Calculated properties

formula & symmetry & case & measured & method & remark & result \\
\hline
CaTi5O11 & Pnma & - & - & HSE06 hybrid DFT & - & calculated min. direct gap 4.50 eV \\
ZnCu$_{6}$O$_{8}$ & Fm-3m & - & - & r2SCAN meta-GGA & - & shear modulus G 36 GPa; elastic modulus 99 GPa \\
ordered Hf$_{0.5}$Zr$_{0.5}$O$_{2}$ & P2$_{1}$/c & - & - & r2SCAN+rVV10 & - & formation enthalpy -3.77 eV/atom \\
CuLiO$_{2}$ & P-1 & - & - & r2SCAN+U & - & formation enthalpy -1.24 eV/atom \\
Tl$_{4}$SiCS$_{6}$ & P-1 & boron replacing carbon & - & the study of a defect (r2SCAN+rVV10, against HSE06's band edges, with one trapped carrier's self-interaction removed) & - & ΔE$_{f}$ of the defect at midgap under optimal growth conditions for its formation -0.51 eV \\
ordered TlIn$_{0.75}$Al$_{0.25}$S$_{2}$ & Cc & start: r²SCAN & - & GW (G₀W₀@r2SCAN) & - & calculated E$_{g}$ 3.00 eV \\
Hf$_{5}$Mg$_{4}$Sc$_{11}$As$_{20}$ & I4/m & - & - & r2SCAN meta-GGA & - & magnetization M 0.00 μB per atom \\
InBiSr$_{2}$S$_{5}$ & Cmc2$_{1}$ & - & - & HSE06 hybrid DFT & - & calculated E$_{g}$ 2.31 eV \\
SrCu2GeS4 & I-42m & - & - & HSE06+D3 & - & formation enthalpy -0.94 eV/atom \\
Nb$_{4}$Zr$_{2}$YGe$_{2}$Si$_{2}$ & Immm & - & - & r2SCAN meta-GGA & - & mean atomic volume 19.0 A^3/atom \\
CuMgHgAlTe4 & I-4 & - & - & r2SCAN meta-GGA & - & density 5.57 g/cm^3; formation energy with respect to competing phases 10 meV per atom; cohesive energy 2.86 eV/atom \\
TaAu$_{2}$AgTe$_{4}$ & P-42m & interstitial hydrogen & - & the study of a defect (r2SCAN+rVV10, against HSE06's band edges) & - & ΔE$_{f}$ of the defect at midgap under optimal growth conditions for its formation 1.24 eV \\
Ir$_{2}$TaLi & Fm-3m & - & - & r2SCAN meta-GGA & - & mean atomic volume 14.3 A^3/atom \\
HoIrSb & P-62m & - & - & r2SCAN meta-GGA & - & formation energy with respect to competing phases 25 meV per atom; Fermi-level density of states 0.51 per eV per atom \\
Au$_{7}$Ir$_{3}$Zr$_{5}$ & Cmcm & - & - & r2SCAN meta-GGA & - & mean atomic volume 18.2 A^3/atom \\
RuPdZnTe & P-4m2 & - & - & r2SCAN meta-GGA & - & formation enthalpy -0.18 eV/atom \\
NiTh$_{2}$N & Cmcm & (150) slab, spin-restricted & - & DFT-LDA & - & electron work function 3.03 eV \\
PbHf$_{2}$B$_{3}$ & P-6m2 & - & - & r2SCAN meta-GGA & - & mean atomic volume 14.0 A^3/atom \\
OsPrSi & I4$_{1}$md & - & - & r2SCAN meta-GGA & - & elongation of the equilibrium crystal shape 1.17; equilibrium crystal shape (ECS) flatness 1; percentage area of the main crystallographic form in the equilibrium habit 39 %; weighted surface energy γ̄ (Wulff shape) 1.32 J/m^2; E$_{f}$ of a 5 nm nanoparticle -0.262 eV/atom; Wulff shape sphericity Ψ 0.96 \\
Hg$_{3}$Cs$_{2}$C$_{22}$ & P-1 & - & - & r2SCAN meta-GGA & - & formation enthalpy -0.04 eV/atom \\
MnCa$_{6}$N$_{5}$ & P6$_{3}$/mcm & - & - & r2SCAN meta-GGA & - & formation enthalpy -1.03 eV/atom \\
Li10Sr5Ge4SiO20 & C2 & - & - & HSE06 hybrid DFT & - & calculated min. direct gap 5.89 eV \\
SnZrN$_{2}$ & R3m & - & - & HSE06 hybrid DFT & - & magnetization M 0.00 μB per atom \\
Ti3W2C4N & P63mc & (10-10) surface & - & RPBE & on (10−10), next to W & RPBE energy barrier for N$_{2}$ dissociation from the molecularly adsorbed state 0.62 eV; transition-state energy E$_{TS}$ for dissociative adsorption of N$_{2}$ with the RPBE functional -0.27 eV; E$_{ads}$(dissociated N$_{2}$, adjacent fragments, RPBE) -1.35 eV \\
AgAsO$_{2}$F$_{2}$ & Cmmm & - & - & r2SCAN meta-GGA & - & magnetization M 0.00 μB per atom \\
Ir$_{2}$BaO$_{6}$ & P6$_{3}$/mcm & - & - & r2SCAN meta-GGA & - & mean atomic volume 15.1 A^3/atom \\
Ce$_{2}$LiKO$_{5}$ & I4/mcm & (101) slab & - & r2SCAN meta-GGA & - & γ$_{surf}$ 0.79 J/m^2 \\
Ta4SiS2 & I4/mcm & - & - & r2SCAN meta-GGA & - & density 11.69 g/cm^3; formation energy with respect to competing phases 459 meV per atom; cohesive energy 6.42 eV/atom; Fermi-level density of states 0.36 per eV per atom \\
Ni$_{16}$Ge$_{15}$Te & Pm & - & - & r2SCAN meta-GGA & - & incompressibility 139 GPa \\
CsZn4(BO3)3 & P2/c, monoclinic & - & - & r2SCAN meta-GGA & - & incompressibility 72 GPa \\
bismuth oxyselenide & I4/mmm & - & volume = 18.49 Å³/atom (diffraction) & r2SCAN+D4 & - & mean atomic volume 18.4 A^3/atom \\
La$_{2}$KAsSe$_{2}$ & P-3m1 & - & - & r2SCAN+rVV10 & - & magnetization M 0.00 μB per atom \\